Calculated properties

CuAu-ordered GaAlAs2 (P-4m2) / DFT-PBEsol / speed of sound (longitudinal, polycrystalline) 5.288 km s⁻¹ / speed of sound (shear waves, polycrystal) 3.028 km s⁻¹ / elastic Debye temperature θD 353.4 K
VCoSi (F-43m) / PET-OMAD-S (machine-learned potential) / speed of sound (longitudinal, polycrystalline) 7.482 km s⁻¹ / speed of sound (shear waves, polycrystal) 4.153 km s⁻¹ / elastic Debye temperature θD 587.7 K
Mo2WTa (Fm-3m, No. 225) / PET-OMAD-S (machine-learned potential) / speed of sound (longitudinal, polycrystalline) 5.094 km s⁻¹ / speed of sound (shear waves, polycrystal) 2.539 km s⁻¹ / elastic Debye temperature θD 337.5 K
2H-SiC (P63mc), -0.8% biaxial strain in the (11-20) plane / DFT-PBEsol / speed of sound (longitudinal, polycrystalline) 12.17 km s⁻¹ / speed of sound (shear waves, polycrystal) 7.559 km s⁻¹ / elastic Debye temperature θD 1144 K [lab value: unstrained SiC (phase not stated): longitudinal speed of sound = 12000 m/s, or 12 km/s (ceramic, sintered, typical value), transverse speed of sound = 7.27 km/s, Debye temperature = 1200 K (298 K)]
Al2AsSb (P-4m2, No. 115), ε_biax = +1.5% in the (001) plane / DFT-PBEsol / speed of sound (longitudinal, polycrystalline) 5.077 km s⁻¹ / speed of sound (shear waves, polycrystal) 2.897 km s⁻¹ / elastic Debye temperature θD 322.4 K
FeSi-type ruthenium monosilicide / PET-OMAD-S (machine-learned potential) / speed of sound (longitudinal, polycrystalline) 6.240 km s⁻¹ / speed of sound (shear waves, polycrystal) 3.301 km s⁻¹ / elastic Debye temperature θD 468.6 K
fluorite-type platinum dialuminide (Fm-3m, No. 225) / PET-OMAD-S (machine-learned potential) / speed of sound (longitudinal, polycrystalline) 4.896 km s⁻¹ / speed of sound (shear waves, polycrystal) 2.370 km s⁻¹ / elastic Debye temperature θD 307.9 K
Hg3SrBa2 (P-3m1, No. 164) / DFT-PBEsol / speed of sound (longitudinal, polycrystalline) 2.527 km s⁻¹ / speed of sound (shear waves, polycrystal) 1.419 km s⁻¹ / elastic Debye temperature θD 146.7 K
cubic boron monoarsenide, ε_biax = +1.5% in the (001) plane / DFT-PBEsol / speed of sound (longitudinal, polycrystalline) 7.568 km s⁻¹ / speed of sound (shear waves, polycrystal) 4.925 km s⁻¹ / elastic Debye temperature θD 669.4 K [lab value: unstrained BAs (zincblende, F-43m): Debye temperature = 800 K]
fluorite-type copper dialuminide / PET-OMAD-S (machine-learned potential) / speed of sound (longitudinal, polycrystalline) 6.406 km s⁻¹ / speed of sound (shear waves, polycrystal) 3.592 km s⁻¹ / elastic Debye temperature θD 475.6 K [lab value: CuAl2 (I4/mcm): Debye temperature = 402 K (single crystal, from elastic constants, pulse-echo-overlap elastic constants at 4.2 K)]
β-trilithium nitride, under uniaxial strain of +3% in the [1-100] direction / DFT-PBEsol / speed of sound (longitudinal, polycrystalline) 8.339 km s⁻¹ / speed of sound (shear waves, polycrystal) 4.995 km s⁻¹ / elastic Debye temperature θD 804.3 K [lab value: unstrained Li3N (alpha, hexagonal, P6/mmm): Debye temperature = 670 K (single crystal, calorimetric, heat-pulse relaxation calorimetry)]
B2 GaCo (Pm-3m, No. 221), at the lattice parameters of CoAl / MACE-MPA-0 (machine-learned potential) / speed of sound (longitudinal, polycrystalline) 6.015 km s⁻¹ / speed of sound (shear waves, polycrystal) 3.112 km s⁻¹ / elastic Debye temperature θD 458.4 K
TiSiC2 (R3m, No. 160), under uniaxial strain of -1% in the [1-100] direction / DFT-PBEsol / speed of sound (longitudinal, polycrystalline) 8.736 km s⁻¹ / speed of sound (shear waves, polycrystal) 4.121 km s⁻¹ / elastic Debye temperature θD 611.4 K
Sr4TeS3 (Pm-3m, No. 221) / DFT (LDA) / speed of sound (longitudinal, polycrystalline) 4.726 km s⁻¹ / speed of sound (shear waves, polycrystal) 2.763 km s⁻¹ / elastic Debye temperature θD 299.8 K
zinc-blende ZnS, ε_biax = -0.8% in the (001) plane / DFT-PBEsol / speed of sound (longitudinal, polycrystalline) 5.490 km s⁻¹ / speed of sound (shear waves, polycrystal) 2.846 km s⁻¹ / elastic Debye temperature θD 355.3 K [lab value: unstrained ZnS (F-43m): longitudinal speed of sound = 5.398 km/s (295 K, Voigt-Reuss-Hill average of measured elastic constants); unstrained ZnS (cubic, F-43m): Debye temperature = 315 K (300 K); unstrained ZnS (sphalerite, F-43m): transverse speed of sound = 2.56 km/s (mean value for mineral)]
L12 Pd3La / PET-OMAD-S (machine-learned potential) / speed of sound (longitudinal, polycrystalline) 5.987 km s⁻¹ / speed of sound (shear waves, polycrystal) 3.254 km s⁻¹ / elastic Debye temperature θD 415.5 K